Within RPBE, Zn2SiGeP4 [Pc] (+2.4% biaxial strain in the (010) plane) is found to have a theoretical minimum direct band gap of 1.220 eV. Within GGA-PBEsol, Al₂B₂N₃As [#8] is found to have a V/N of 11.7 Å³ per atom. cubic LaAlO₃ (+3% axial strain in the [110] direction) was studied in r²SCAN, where its me* equals 0.55 mₑ. Ga₂CuInO₄ [#187] was studied in GGA-PBE, where its V/N equals 12.3 Å³ per atom. NbScSr₂O₆ [#87] (uniaxial [100] strain of +3%, laterally clamped) was studied in r²SCAN, where its average nearest-neighbour interatomic distance equals 2.136 Å, its shortest Sr nearest-neighbour distance equals 2.640 Å and its distance from Sr to its farthest first-shell neighbor equals 2.923 Å. BiCuO₂ [#156] was studied in PBE+U+D3(BJ), where its harmonic average of the effective mass of holes over crystal directions equals 0.532 mₑ. Within LDA, CuAl₂ [#164] (-2% (0001) biaxial strain) (remark: without LO-TO splitting) is found to have a top zone-centre optical mode of 352 cm^-1. Within MACE-MPA-0 (machine-learned potential), FePdCo₂ [#11] is found to have a modulus of rigidity (Hill average) of 45.25 GPa, an E_Hill of 124.1 GPa, an isotropic Poisson ratio (VRH) of 0.371, a vL (polycrystal) of 4.877 km s⁻¹, an isotropic aggregate VS of 2.208 km s⁻¹ and an elastic Debye temperature θD of 319.1 K. Within PET-OMat-S (machine-learned potential), Nb₆CP₅ [#10] is found to have a bulk modulus B of 169 GPa. Within PBE+D3(BJ), Sb3AsSe3 [R3m] (+1.2% uniaxial strain along [1-100]) (remark: doubtful) is found to have a me* of 0.94 mₑ. In₆ZrBa [#123] was studied in PET-OMat-S (machine-learned potential), where its V/N equals 27.1 Å³ per atom. Within MACE-MPA-0 (machine-learned potential), TiSiC2 [P3m1] (P3m1 order with 38% unlike pairs) is found to have a bulk modulus B of 158 GPa. Within GGA-PBEsol, TiZrBa₂O₆ [#123] (remark: without LO-TO splitting) is found to have a top zone-centre optical mode of 694 cm^-1. Cu₈Ag₂TaY [#160] (+1% (0001) biaxial strain) was studied in r²SCAN, where its strain perpendicular to the (0001) plane equals -0.786 %. Within GGA-PBE, MgZnW2O8 [P2] (-2.4% uniaxial strain along [001]) is found to have a harmonic average of the effective mass of holes over crystal directions of 2.213 mₑ. Within r²SCAN, Sr₃Si₂P₄ [#15] is found to have a D_calc of 3.250 g/cm³, an average nearest-neighbour interatomic distance of 2.521 Å, a lattice constant a of 9.042 Å, a unit-cell parameter b of 16.42 Å, a c-axis lattice parameter of 7.216 Å and an angle β between the conventional lattice vectors a and c of 122.3 degrees. Within WC, PbCsBr₂Cl [#123] (+1.6% (100) biaxial strain) is found to have a V/N of 40.5 Å³ per atom. Within GGA-PBEsol, PdFe₂Ru [#123] (at 8 GPa) (remark: doubtful) is found to have a magnetic moment per atom of 0.00 μB/atom. AlGaInAs₃ [#8] was studied in GW (G0W0 from PBE), where its theoretical minimum direct band gap equals 1.303 eV. Within r²SCAN, Si₂CGe [#122] (remark: without LO-TO splitting) is found to have a top zone-centre optical mode of 701 cm^-1. Within PBEsol0, GaIn₂N₃ [#139] is found to have a theoretical E_gap of 1.88 eV. Experiment gives unstrained Fe (bcc, Im-3m) an ordered moment of 2.22 μB (for Fe, polarised neutron diffraction). bcc Fe [#229] (+2.4% axial strain in the [001] direction) was studied in LDA, where its electronic density of states near the Fermi level (within about 0.2 eV) equals 0.983 states/eV per atom, its mean Fermi speed equals 4.046 10⁵ m/s, its spin polarization near the Fermi level equals 44.16 % and its maximum local spin moment equals 2.129 Bohr magnetons. Within PW91, Sn₂LaKTe₆ [#123] is found to have an E_form of -0.55 eV atom⁻¹. Measurements on unstrained SiSe2 (Ibam) find a volume of 28.28 Å³/atom (diffraction). SiSe₂ [#72] (+1.5% (100) biaxial strain) was studied in LDA, where its V/N equals 26.9 Å³ per atom. Measurements on InN (Fm-3m) find a bulk modulus of 170 GPa. B1 InN was studied in PBE+rVV10L, where its bulk modulus B equals 166 GPa. Experimentally, unstrained TiO2 (α) has a density of 4.14 g/cm³. TiO2 [P6222] (+1% biaxial strain in the (10-10) plane) was studied in GGA-PBE, where its c-axis lattice parameter equals 6.387 Å, its D_calc equals 2.178 g/cm³, its average nearest-neighbour interatomic distance equals 1.824 Å, its shortest O nearest-neighbour distance equals 1.823 Å, its distance from O to its farthest first-shell neighbor equals 1.828 Å and its strain perpendicular to the (101̄0) plane equals -1.301 %. Within GGA-PBEsol, TiNbAlC [P-6m2] (+3% uniaxial strain along [0001]) (remark: without LO-TO splitting) is found to have a top zone-centre optical mode of 658 cm^-1. Within GGA-PBEsol, WMoO6 [Amm2] (-1% biaxial strain in the (001) plane) is found to have a distance from Mo to its farthest first-shell neighbor of 1.873 Å and a strain perpendicular to the (001) plane of 1.028 %. ordered Sn₀.₂Si₀.₈C [#8] (+1% axial strain in the [010] direction) was studied in GGA-PBEsol, where its distance from C to its farthest first-shell neighbor equals 2.154 Å and its strain averaged over the two transverse directions equals -0.170 %. Within GGA-PBEsol, TiNbN₂ [#123] (-2% (100) biaxial strain) is found to have an electronic density of states near the Fermi level (within about 0.2 eV) of 0.429 states/eV per atom, a mean Fermi speed of 8.134 10⁵ m/s, a strain-induced change in total energy of 16.41 meV per atom and an avg. in-plane stress (+ = tension) of -12.54 GPa. Within SevenNet-0 (machine-learned potential), La3Si2 [P4/mbm] (-0.5% biaxial strain in the (110) plane) is found to have a V/N of 27.9 Å³ per atom. HfAl₂BaO₆ [#155] was studied in SevenNet-0+D3(BJ) (machine-learned potential), where its V/N equals 10.8 Å³ per atom.